Simulation summary

Compound  Space group  Case  Theory  Mean atomic volume [Å^3/atom]  observed
TaReMo<sub>2</sub>P<sub>4</sub>  Pmm2, no. 25  biaxially strained by +1% in the (001) plane  PET-MAD-S 1.6 (machine-learned potential)  14.8  -
InGaCdO<sub>4</sub>  R3m, no. 160  -  CHGNet 0.3.0 (machine-learned potential)  13.4  -
ordered Si<sub>0.75</sub>Ge<sub>0.25</sub>O<sub>2</sub>  R-3, no. 148  -  PET-OMAD-S+D3(BJ) (machine-learned potential)  7.6  -
MnFePd<sub>3</sub>Ni<sub>3</sub>  Pmm2, no. 25  uniaxially strained by +2.4% along [001]  PET-OMat-S (machine-learned potential)  13.2  -
BaMgSeTe  R3m, no. 160  -  r2SCAN  31.3  -
AgInBi<sub>2</sub>  Immm, no. 71  biaxially strained by -2% in the (001) plane  PBE  28.3  -
LaGa<sub>2</sub>  P6/mmm, no. 191  -  PBE+D3  23.6  volume = 23.72 Å³/atom (293 K, diffraction)
CaAl2HfO6  P4/mmm  -  r2SCAN+rVV10  9.6  -
Hg<sub>2</sub>PbP<sub>2</sub>  Cmcm, no. 63  -  PET-OMAD-S (machine-learned potential)  23.3  -
Pt<sub>2</sub>Ge  P6<sub>3</sub>/mmc, no. 194  -  PBEsol  15.3  -
FeCoP  Pnma, no. 62  -  CHGNet 0.3.0 (machine-learned potential)  10.8  -
Er<sub>2</sub>Cr<sub>15</sub>Ga<sub>2</sub>C<sub>3</sub>  R-3m, no. 166  -  PBE  12.6  -
ScInO<sub>3</sub>  R3c, no. 161  biaxially strained by -1.5% in the (10-10) plane  PBEsol  12.0  -
LiCuIn<sub>2</sub>Se<sub>4</sub>  I-4, no. 82  -  r2SCAN  25.3  -
In<sub>4</sub>Al<sub>2</sub>P<sub>3</sub>Sb<sub>3</sub>  Cm, no. 8  -  PET-OMat-S (machine-learned potential)  29.0  -
ordered Hf<sub>0.25</sub>Ti<sub>0.75</sub>O<sub>2</sub>  C222, no. 21  at a pressure of 16 GPa  GFN1-xTB (tight binding)  9.5  -
Nb<sub>2</sub>InC MAX phase  -  -  PBEsol  15.4  -
ZrW<sub>2</sub>TaSi<sub>4</sub>  Pm, no. 6  -  AM05  15.0  -
PtNi<sub>3</sub>Al<sub>4</sub>  Pm, no. 6  -  PBE  13.1  -
Al<sub>2</sub>AsPO<sub>8</sub>  I-4, no. 82  -  PET-MAD-S 1.6 (machine-learned potential)  15.9  -
NiAl<sub>7</sub>  P-6m2, no. 187  biaxially strained by +2.25% in the (0001) plane  BLYP  17.1  -
Pb3Hf2SnO9  P4/mmm  -  r2SCAN  13.8  -
ZrGe<sub>2</sub>SiO<sub>8</sub>  C2/m, no. 12  -  PBEsol  9.8  -
Cs<sub>2</sub>FeF<sub>4</sub>  I4/mmm, no. 139  -  PBE+U  20.4  -
ZnIn<sub>2</sub>Se<sub>4</sub>  Aem2, no. 39  -  MACE-MPA-0 (machine-learned potential)  28.5  ZnIn2Se4 (I-4): volume = 26.60 Å³/atom (diffraction)
SnSi<sub>2</sub>Ge<sub>3</sub>  P3m1, no. 156  biaxially strained by +1% in the (0001) plane  GFN1-xTB (tight binding)  24.9  -
ordered AgCl<sub>0.5</sub>Br<sub>0.5</sub>  P4/mmm, no. 123  -  PBE  21.7  -
RuFeSe<sub>4</sub>  P2/m, no. 10  -  MACE-MPA-0 (machine-learned potential)  17.9  -
Ti<sub>3</sub>AlC<sub>2</sub> MAX phase  -  -  PET-OMAD-S (machine-learned potential)  12.4  -
KLaZr2O6  P4/mmm  at 10 GPa  PET-OMAD-S (machine-learned potential)  13.3  -
hexagonal-diamond Ge  -  -  GFN1-xTB (tight binding)  24.4  Ge (Fd-3m): volume = 22.63 Å³/atom (298 K, diffraction)
Ba<sub>2</sub>ScNbO<sub>6</sub>  P4/mmm, no. 123  -  MACE-MPA-0 (machine-learned potential)  14.6  -